compound; symmetry; system; functional; remark; result; experiment
LuNbN₂Br₂; -; two-dimensional structure; HSE06; doubtful; ionization potential 7.48 eV; -
orthorhombic GeSc₂SeTe₃; Imm2; -; PBEsol; -; formation energy -0.90 eV/atom; -
monoclinic BaSrTi₂O₆ (BST50); Cm; uniaxial [010] strain of -1%; PBEsol; -; "lattice constant a 7.986 Å; lattice constant b 7.776 Å; lattice constant c 3.946 Å; density 5.646 g/cm³; mean distance to the nearest neighbour 2.056 Å; shortest distance from Ti to its first shell of neighbours 1.862 Å"; -
orthorhombic ZrTaSi₄; F222; -; PBEsol; -; formation energy -0.61 eV/atom; -
orthorhombic GaB₃SbAs₃; Ima2; Cm configuration, 42% heteroatomic pairs; PBEsol; -; formation energy 0.21 eV/atom; -
tetragonal Ti₃Al (trititanium aluminide); I4/mmm; -; SevenNet-l3i5 (machine-learned potential); -; formation energy -0.28 eV/atom; Ti3Al (P63/mmc): formation enthalpy -96 kJ/mol
TaW4C5; P-6m2; -; LDA; -; calculated band gap 0.00 eV; -
Zn7S4Se3; R3m; -; PBEsol+D3(BJ); -; hole mass (harmonic mean over directions) 0.388 m_e; -
cubic SnS₂ (tin disulfide); Fd-3m; -; PBE; -; calculated smallest direct gap 1.258 eV; SnS2 (CdI2 type (C6), P-3m1): smallest direct gap 2.88 eV (direct transition, optical absorption)
trigonal ReRu; P-3m1; -; PBE; -; formation energy -0.03 eV/atom; -
trigonal GaTaO₄ (gallium tantalate); P3₁21; -; MACE-MPA-0 (machine-learned potential); -; "shear modulus (Hill average) 9.76 GPa; Young's modulus (Hill average) 23.76 GPa; elastic constant C11 27.82 GPa; elastic constant C12 6.56 GPa; elastic constant C13 3.98 GPa; elastic constant C33 42.72 GPa"; -
rhombohedral Mn₃Co₄; R-3m; ε_biax = -3% in the (0001) plane, all other strains zero; PET-OMat-S (machine-learned potential); -; "energy relative to the unstrained cell 44.49 meV/atom; mean in-plane stress, positive in tension -26.66 GPa"; -
SnSiGe2; R-3m; +2.25% biaxial strain in the (0001) plane, other dimensions held; PBE; -; "density of states within about 0.2 eV of the Fermi level 0.154 states/eV per atom; energy relative to the unstrained cell 9.343 meV/atom; mean in-plane stress, positive in tension 2.504 GPa"; -
rhombohedral Al₂O₃ (alumina); R3m; -1% (0001) biaxial strain; rigid-ion Morse (force field); -; volume 8.7 Å³/atom; unstrained Al2O3 (R-3c): volume 8.47 Å³/atom (diffraction)
InN (indium nitride); -; -; r2SCAN+D3(BJ); -; volume 15.4 Å³/atom; volume 15.39 Å³/atom (diffraction)
trigonal TaWCrC; P-3m1; +2.4% strain along the [0001] axis, no transverse cell relaxation; r2SCAN; -; density of states within about 0.2 eV of the Fermi level 0.780 states/eV per atom; -
hexagonal Mn₂CoNiGe₂; P-6m2; -1% (0001) biaxial strain; PBEsol; -; "lattice constant a 3.985 Å; lattice constant c 5.126 Å; density 8.778 g/cm³; mean distance to the nearest neighbour 2.383 Å; shortest distance from Mn to its first shell of neighbours 2.546 Å; longest distance from Mn to its first shell of neighbours 2.638 Å"; -
tetragonal HfTi₃Se₈; I-42m; -; PBEsol; -; formation energy -0.87 eV/atom; -
trigonal AsSbNP; P3m1; in the unit cell of InSbNP; WC; -; "density of states within about 0.2 eV of the Fermi level 0.331 states/eV per atom; mean Fermi velocity 4.687 10⁵ m/s"; -
rhombohedral In₄P₂AsSb; R3m; -; MACE-MPA-0 (machine-learned potential); -; "shear modulus (Hill average) 20.51 GPa; Young's modulus (Hill average) 54.55 GPa; elastic constant C11 87.34 GPa; elastic constant C12 39.22 GPa; elastic constant C13 34.24 GPa; elastic constant C33 89.99 GPa"; -
tetragonal Ta₃W₂Ru₅; P4/mmm; -; MACE-MPA-0 (machine-learned potential); -; volume 15.6 Å³/atom; -
tetragonal BaSrHfSnO₆; P4/nmm; -; PBE; doubtful: it includes the strain energy of another functional's geometry; formation energy -2.74 eV/atom; -
cubic La₂RuMnO₆; Fm-3m; -; PBE; -; magnetic moment 0.39 μB/atom; -
β-cristobalite silica; Fd-3m; uniaxial [111] strain of +1.2%; PBEsol; -; "lattice constant a 7.449 Å; density 1.931 g/cm³; mean distance to the nearest neighbour 1.612 Å; shortest distance from Si to its first shell of neighbours 1.611 Å; longest distance from Si to its first shell of neighbours 1.618 Å; mean transverse strain -0.322 %"; "unstrained SiO2 (cristobalite (C9 type), Fd-3m): a = 7.12 Å; unstrained SiO2 (β-cristobalite, Fd-3m): density 2.2 g/cm³"